First-principles data

HSE06 run on CaAu2In (I4/mmm) (remark: doubtful: the cells may differ in a second way, such as a distortion that only some of them made, so their differences needn't come from the stated change) finished: maximum zone-centre phonon frequency ω_max of the modelled cell = 205.4 cm^-1
HSE06 run on wurtzite ZnS (P63mc) finished: mean atomic volume = 20.0 Å³/atom [measured: volume = 19.81 Å³/atom (diffraction)]
mBJ run on TlHCl2 (R-3m) finished: hole effective mass m_h* harmonically averaged over directions = 3.594 m₀
LDA run on YInW2O8 (P-3m1) finished: theoretical bandgap energy = 4.23 eV
HSE06 run on In2Ga2P3As (P-4m2) finished: theoretical lowest direct bandgap = 1.458 eV
LDA run on Pb2CdSnSe4 (P2/m) finished: lowest ω_opt(Γ) (< 0 if imaginary) = 36.03 cm^-1
AM05 run on In4SSe (C2/m), -1% biaxial strain in the (001) plane finished: density of states within about 0.2 eV of the Fermi energy = 0.296 states/eV per atom
r2SCAN run on NaY2AgSe4 (P2/m), -2% uniaxial strain along [010] finished: strain energy E_s = 2.695 meV/atom, stress along the uniaxial loading direction (positive for tension) = -1.747 GPa
PET-OMat-S (machine-learned potential) run on Ga2AlP3 (P6_3mc) finished: directionally averaged lattice thermal conductivity κ_L at room temperature = 49.25 W/m·K, lattice thermal conductivity perpendicular to the c axis at room temperature = 53.67 W/m·K, phonon thermal conductivity along the c-axis at room temperature = 40.43 W/m·K, orientation-averaged phonon thermal conductivity at room temperature for isotopically pure material = 50.59 W/m·K
LDA run on NbIrTiAl (F-43m) (remark: not the ground state; doubtful; without LO-TO splitting) finished: highest-frequency Γ mode without LO–TO splitting = 312 cm^-1
PBEsol run on B2NP (P-4m2), +3% biaxial strain in the (110) plane finished: strain energy E_s = 24.53 meV/atom, average in-plane stress (tensile positive) = 14.79 GPa
rSCAN run on NbRuAs (F-43m) finished: conduction-band effective mass = 0.30 m₀
r2SCAN run on Pd2P4S5O7 (P1) finished: crystal density = 3.391 g/cm^3, mean NN distance = 1.725 angstrom, a-axis lattice constant = 4.426 angstrom, unit cell dimension b = 5.140 angstrom, c-axis length = 13.12 angstrom, average distance from O to the nearest atom = 1.560 angstrom
SOGGA11 run on TiV2TaC4 (R3m) finished: formation energy per atom = -0.84 eV atom⁻¹
LDA run on SnGeBi2Te5 (R3m) (remark: doubtful: it includes the strain energy of another functional's geometry) finished: formation energy per atom = -0.17 eV atom⁻¹
HISS run on Heusler TiFe2Sn (Fm-3m) finished: theoretical bandgap energy = 2.17 eV
HSE06 run on Li3VS3Se (R3m) finished: mean atomic volume = 27.0 Å³/atom
PBEsol run on Nb2Ta2CN3 (Pm) finished: lowest ω_opt(Γ) (< 0 if imaginary) = 158.2 cm^-1, λ = 0.254, average distance an electron travels between collisions at room temperature = 7.631 nm
PET-MAD-S 1.6 (machine-learned potential) run on Ti3MoAl2 (P4/mmm) finished: bulk modulus = 120 GPa
mBEEF run on Rb5AgSOTe (P4mm) finished: mean atomic volume = 41.4 Å³/atom
MS2 run on VGaF6 (R-3), +1.5% biaxial strain in the (0001) plane finished: theoretical bandgap energy = 1.44 eV
HISS+SOC run on Y3H3I2ClBr3 (Cm) finished: theoretical bandgap energy = 4.67 eV
PBEsol run on Lu3TeS2 (P-3m1) finished: mean atomic volume = 21.1 Å³/atom
PBEsol run on ScCa2BiO6 (R3), +3.38% shear strain between [0001] and [11-20] finished: low-frequency dielectric constant = 17.3